Simulation summary

Compound & Symmetry & Case & Theory & Remark & Result & experiment \\
\hline
GaAl3N4 & P3m1 & (11-20) surface, 4.7 Å film & PBE+D4 & - & CBM depth below vacuum 3.58 eV & - \\
ZrTi3O8 & Pm & - & GLLB-SC & - & calculated band-gap energy 5.41 eV & - \\
La3YN4 & Pm-3m & - & AM05 & doubtful: the cell and its end members may not have kept one structure & alloy formation enthalpy from the Fm-3m parent compounds LaN and YN 58.95 meV per atom & - \\
InGaAl2O6 & Cm & Va_O^{0} center (next to 2 Al, 1 Ga and 1 In), 30-atom cell, from the pure elements & WC & doubtful: it includes the strain energy of another functional's geometry & energy of formation 4.52 eV & - \\
InGaN2 & R3m & Va_Ga^{0} center, 28-atom cell & PW91 & - & M_tot per cell 2.949 μB; highest spin moment of any atom 0.218 μB & - \\
β-Ga2O3(100) surface & C2/m & 6.0 Å film & PBE & - & calculated band-gap energy 2.28 eV & bulk Ga2O3 (β, C2/m): optical gap 4.7 eV (single crystal, (100) face, UV transmission) \\
Al3As2PO12 & C2 & - & MACE-MPA-0 (machine-learned potential) & - & average volume per atom 14.5 Å³ per atom & - \\
In3PSb2(010) surface & Imm2 & 6.7 Å film & HSEsol & - & CBM depth below vacuum 4.39 eV & - \\
Ni3S2(0001) surface & R32 & 9.5 Å film & r2SCAN & - & electronic density of states near the Fermi level (within about 0.2 eV) 0.797 states/eV per atom & - \\
Ge2N2O & - & (110) film, about 9 Å thick & PBE & - & CBM depth below vacuum 5.12 eV & - \\
TaN & P63/mmc & - & PET-OMat-S (machine-learned potential) & - & average volume per atom 10.9 Å³ per atom & volume 9.89 Å³/atom (diffraction) \\
WC-type NbN(11-20) surface & - & 10.2 Å film & LDA & - & electronic density of states near the Fermi level (within about 0.2 eV) 0.455 states/eV per atom & - \\